First-principles data

We ran DFT-PBE on Pd₂CaAs₂ in I4/mmm, no. 139 ((001) biaxial strain, ε = +3%) and found that its volume is 20.2 Å³/atom. When TiSiO₄ in P2, no. 3 is calculated with SevenNet-0+D3(BJ) (machine-learned potential), the K_0 is 16 GPa. We ran PET-OMat-S (machine-learned potential) on CrZrN₂ in P4/mmm, no. 123 ((001) biaxial strain, ε = +1.5%) and found that its strain-induced change in total energy is 6.435 meV per atom and its mean in-plane stress σ_∥ (positive = tensile) is 5.993 GPa. When ordered NiGe₀.₂₅Si₀.₇₅ in Pm, no. 6 is calculated with DFT-r2SCAN (remark: doubtful: it includes the strain energy of another functional's geometry), the formation energy from the elements is -0.41 eV per atom. When wurtzite GaAs in P63mc is calculated with GW (G₀W₀@PBE), the calculated energy gap is 1.18 eV. Measurements on GaAs (zincblende, F-43m) find a band gap of 1.42 eV (298 K). We ran PBE+D3 on wurtzite InN in P6₃mc, no. 186 (at a pressure of 1.5 GPa) and found that its volume is 16.0 Å³/atom. In experiments on InN (P63mc) at ambient pressure, the volume is 15.39 Å³/atom (diffraction). When TaZrF₆ in Fm3̄m, no. 225 is calculated with DFT-PBEsol, the mass per unit volume is 4.546 g/cm³, the average nearest-neighbor distance is 2.045 Å, the a-axis length is 8.263 Å and the mean bond length between the Ta site and its 6 nearest neighbours is 2.039 Å. We ran MACE-MPA-0 (machine-learned potential) on PbCo₃MnGe₃ in R3, no. 146 and found that its wavenumber of the lowest-lying optical phonon at the Brillouin zone centre (negative if imaginary) is 79.19 cm⁻¹. When V₆NaO₁₅F in Amm2, no. 38 is calculated with PBE+U, the volume is 11.5 Å³/atom. We ran DFT-HSE06 on Ni-diopside (NiCaSi₂O₆) and found that its net magnetization is 0.20 μB/atom. When berlinite (AlPO4) in P3121 is calculated with PW91, the calculated smallest direct gap is 6.045 eV. We ran r2SCAN+D3(BJ) on GaB₂N₃ in R32, no. 155 and found that its calculated smallest direct gap is 1.084 eV. When Nb₂HfC₃ in C2/m, no. 12 (C2/m site ordering, fraction of unlike pairs = 44%) is calculated with PET-OMAD-S (machine-learned potential), the volume is 11.4 Å³/atom. When MnSe in R-3m (+2% biaxial strain in the (0001) plane) is calculated with WC, the maximum site-projected spin moment is 4.208 μB. We ran DFT-PBE on cubic SrCl₂ and found that its static dielectric constant ε_0 is 8.5. Experimentally, it has a static permittivity of 9.19 (298 K). We ran DFT-PBEsol on ZrPbO₃ in Pnma, no. 62 and found that its volume is 13.9 Å³/atom. Measurements on ZrPbO3 (Pbam) find a volume of 14.27 Å³/atom (100 K, diffraction).